Calculated properties

| crystal | symmetry | system | functional | remark | calculated band gap [eV] | experimental value |
|---|---|---|---|---|---|---|
| MgZnO2 | P3m1 | (10-10) in-plane biaxial strain of +2%, no out-of-plane cell relaxation | HSE06@PBE | - | 3.3 | Mg0.5Zn0.5O (alloy): band gap = 4.5 eV (film, metastable solid solution) |
| YAl2N3 | Cm | - | B3LYP | - | 3.9 | - |
| Be3CoO4 | Amm2 | - | HSEsol | not the ground state | 3.5 | - |
| Ta2WCN2 | P3m1 | - | WC | - | 0.0 | - |
| Nb2Mo4IrPt | Pm | +0.8% uniaxial strain along [010] | DFT-LDA | - | 0.0 | - |
| Ga2SeS | R3m | - | HSE06@PBE | - | 1.9 | - |
| bismuth sulfide (Bi2S3) | - | two-dimensional (2D) nanosheet | HSEsol | - | 1.6 | - |
| Ta2WC3 | C2/m | uniaxial [010] strain of +2.4% | DFT (PBE) | - | 0.0 | - |
| NaBiS2 | R-3m | +2.25% biaxial strain in the (0001) plane | GW (G₀W₀@PBE) | - | 1.9 | NaBiS2 (alloy, Fm-3m): band gap = 1.4 eV (nanostructure, optical absorption) |
| Zr3TaTe8 | P2/m | - | r²SCAN+D3(BJ) | - | 0.0 | - |
| ferroelectric sodium nitrite | - | - | DFT (PBE) | - | 2.4 | optical gap = 3.14 eV (293 K) |
| Li7SbO6 | R3 | - | HSE06 hybrid DFT | - | 5.5 | - |
| wurtzite gallium arsenide | P63mc | - | DFT (PBEsol) | doubtful: the gap is so narrow that the bands may be crossed or inverted | 0.1 | GaAs (cubic, F-43m): band gap = 1.42 eV (direct) |
| rhombohedral barium titanate | - | +2% equibiaxial strain in (0001) | DFT (PBEsol) | - | 2.7 | BaTiO3 (P4mm): band gap = 3.2 eV (undoped) |
| TiO2 | P3221 | - | HSE03 | - | 4.7 | TiO2 (phase not stated): band gap = 3.0 eV (298 K) |
| HfSiC2 | P3m1 | - | HSE06 hybrid DFT | - | 1.3 | - |